Within DFT-LDA, a sheet of Sb8Se6TeS5 is found to have a hole eff. mass (directional harmonic avg.) of 0.588 mₑ and a mixing enthalpy ΔH$_{mix}$ with respect to Sb$_4$Se$_3$Te$_3$ and Sb$_4$Se$_3$S$_3$ in the same 2D structure of 5.538 meV per atom. Within r2SCAN meta-GGA, chalcopyrite silver aluminium telluride is found to have a hole eff. mass (directional harmonic avg.) of 0.311 mₑ. Within rev-vdW-DF2, a 2D form of CrOCl (chromium(III) oxychloride) in Pmmn, no. 59 (1 ML) is found to have a hole eff. mass (directional harmonic avg.) of 0.633 mₑ and a maximum site-projected spin moment of 2.831 μ_B. YInAlN$_3$ in Cm, no. 8 was studied in r2SCAN meta-GGA (remark: doubtful), where its hole eff. mass (directional harmonic avg.) equals 1.993 mₑ. Within DFT-LDA, SnPtS$_4$ in C2/m, no. 12 is found to have a hole eff. mass (directional harmonic avg.) of 0.506 mₑ. BeAl$_2$O$_4$ (beryllium aluminum oxide) in P2$_1$/m, no. 11 was studied in r2SCAN meta-GGA, where its hole eff. mass (directional harmonic avg.) equals 2.325 mₑ. Zn2SnSiN4 in Pc was studied in WC, where its hole eff. mass (directional harmonic avg.) equals 0.521 mₑ. Within DFT (PBE), BaSr$_3$Sn$_4$O$_{12}$ in P-42m, no. 111 (remark: doubtful) is found to have a hole eff. mass (directional harmonic avg.) of 2.437 mₑ. Within PBE+D3(BJ), 3R-molybdenum disulphide in R3m, no. 160 is found to have a hole eff. mass (directional harmonic avg.) of 0.686 mₑ. Experimentally, MoS2 (2H, P63/mmc) has a hole mass of 0.8 m_e (in the basal plane, 20 K, ARPES). In4GaAlN6 in Cm was studied in r2SCAN meta-GGA, where its hole eff. mass (directional harmonic avg.) equals 0.324 mₑ. Within DFT (PBEsol), ZnGeHf$_2$O$_6$ in R3, no. 146 is found to have a hole eff. mass (directional harmonic avg.) of 1.910 mₑ and a highest zone-center phonon frequency of the computed cell of 765.9 cm-1. Within DFT (PBEsol), La$_2$CdSnO$_6$ in P2$_1$/c, no. 14 (remark: doubtful) is found to have a hole eff. mass (directional harmonic avg.) of 0.996 mₑ. Cs$_2$Pb$_2$Cl$_3$I$_2$Br in Pmmm, no. 47 was studied in DFT (PBEsol), where its hole eff. mass (directional harmonic avg.) equals 0.147 mₑ. Al4In2Ga2Te3Se5 in Pm was studied in r²SCAN+D3(BJ), where its hole eff. mass (directional harmonic avg.) equals 0.367 mₑ and its energy of mixing ΔE$_{mix}$ (reference states: In$_6$Ga$_2$Te$_3$Se$_5$ and Al$_6$Ga$_2$Te$_3$Se$_5$, both in space group Pm) equals -10.97 meV per atom. Within r2SCAN meta-GGA, CdMgMoWO$_8$ in P2, no. 3 (remark: doubtful) is found to have a hole eff. mass (directional harmonic avg.) of 2.474 mₑ. Mg$_3$CdZn$_4$O$_8$ in R-3m, no. 166 was studied in DFT (PBEsol) (remark: doubtful), where its hole eff. mass (directional harmonic avg.) equals 0.673 mₑ. Al$_2$InGa$_3$As$_2$N$_4$ in P1, no. 1 was studied in DFT (PBEsol) (remark: doubtful), where its hole eff. mass (directional harmonic avg.) equals 0.278 mₑ. Within rev-vdW-DF2, a 2D form of SnGeSe$_2$ in Pmc2$_1$, no. 26 (number of layers: 2) is found to have a hole eff. mass (directional harmonic avg.) of 0.254 mₑ. Hg$_2$As$_3$I in C2/c, no. 15 was studied in MS2 (remark: doubtful), where its hole eff. mass (directional harmonic avg.) equals 0.721 mₑ. Within DFT (PBE), PbSrSn2O6 in P4/mmm (remark: doubtful) is found to have a hole eff. mass (directional harmonic avg.) of 1.382 mₑ. ZnCd$_3$Se$_4$ in I-42m, no. 121 was studied in PBE+D3(BJ), where its hole eff. mass (directional harmonic avg.) equals 0.228 mₑ. Within DFT (PBEsol), YPb$_2$VO$_6$ in Amm2, no. 38 is found to have a hole eff. mass (directional harmonic avg.) of 0.714 mₑ, a G$_{VRH}$ of 21.17 GPa, a Hill Young's modulus E$_H$ of 57.52 GPa, a Poisson's ratio (Voigt–Reuss–Hill average) of 0.358 and a v$_L$ (polycrystal) of 3.680 km/s. Within r2SCAN meta-GGA, YScInN3 in P3m1 (remark: doubtful) is found to have a hole eff. mass (directional harmonic avg.) of 0.436 mₑ. ZrNI in R-3m was studied in PBE+D3(BJ), where its hole eff. mass (directional harmonic avg.) equals 0.637 mₑ. SnGeSi$_2$O$_8$ in C2, no. 5 was studied in DFT-LDA, where its hole eff. mass (directional harmonic avg.) equals 2.581 mₑ, its G$_{VRH}$ equals 22.79 GPa, its Hill Young's modulus E$_H$ equals 48.36 GPa and its highest zone-center phonon frequency of the computed cell equals 1074 cm-1. Within r²SCAN+D3(BJ), CdTeMoO$_6$ in P-42$_1$m, no. 113 (remark: doubtful) is found to have a hole eff. mass (directional harmonic avg.) of 3.977 mₑ. In2SeS in P63mc was studied in DFT-LDA, where its hole eff. mass (directional harmonic avg.) equals 0.139 mₑ. Within DFT (PBE), Bi2InGaO6 in R3 is found to have a hole eff. mass (directional harmonic avg.) of 1.347 mₑ, a highest zone-center phonon frequency of the computed cell of 536.5 cm-1, an energy of mixing ΔE$_{mix}$ (reference states: BiInO$_3$ and BiGaO$_3$, both in space group R32) of -2.925 meV per atom, a G$_{VRH}$ of 47.14 GPa and a Hill Young's modulus E$_H$ of 126.1 GPa. Within r²SCAN+rVV10, YInV2O8 in I-4 is found to have a hole eff. mass (directional harmonic avg.) of 2.320 mₑ. A 2D form of Ga$_2$TeSe in P6$_3$mc, no. 186 (1 ML) was studied in PBE+D3(BJ), where its hole eff. mass (directional harmonic avg.) equals 0.191 mₑ. Within PBEsol+D3(BJ), NaLi$_2$Ga$_3$S$_3$Se$_3$ in P31m, no. 157 (remark: doubtful) is found to have a hole eff. mass (directional harmonic avg.) of 0.495 mₑ. KO3Cl phase II in R3m was studied in r2SCAN meta-GGA (remark: doubtful: two programs disagree under PBEsol), where its hole eff. mass (directional harmonic avg.) equals 2.468 mₑ.